First-principles data

Boltzmann equation in the hybrid HSE06, with K's mass set to 12.5 gives potassium cuprate(III) (Cmcm) (temperature: 300, mass of: K, mass: 12.5) a direction-averaged lattice thermal conductivity κ$_{lat}$ at 300 K from the HSE06 phonon BTE with one element's atomic mass altered of 8.14 W m⁻¹ K⁻¹, a largest principal value of the HSE06 BTE lattice thermal conductivity tensor at 300 K after mass substitution on one element of 18.82 W m⁻¹ K⁻¹, a smallest eigenvalue of κ$_{lat}$ (HSE06, phonon BTE, T = 300 K, one element's mass altered) of 2.20 W m⁻¹ K⁻¹, a HSE06 BTE anisotropy factor of κ$_{lat}$ (max/min over directions) at T = 300 K with the mass of one atomic species changed of 8.55, a directionally averaged lattice thermal conductivity of the isotopically pure crystal at 300 K from the Boltzmann transport equation using HSE06, with an altered atomic mass for one element of 8.20 W m⁻¹ K⁻¹ and a mean frequency-normalised phonon broadening at 300 K from HSE06 Boltzmann transport with one element's atomic mass artificially changed of 2.88 %. HSE gives NH4GaSiO4 (Pna21) a theoretical bandgap energy of 6.01 eV. r²SCAN predicts that Sc4Mo5C9 (P63/mmc) has a net magnetic moment μ of 0.00 μB/atom. Experimentally, ZnCN2 (I-42d) has a volume of 13.16 Å³/atom (293 K, diffraction). r²SCAN+rVV10 gives ZnCN2 (I-4m2) a volume per atom of 12.8 A^3/atom.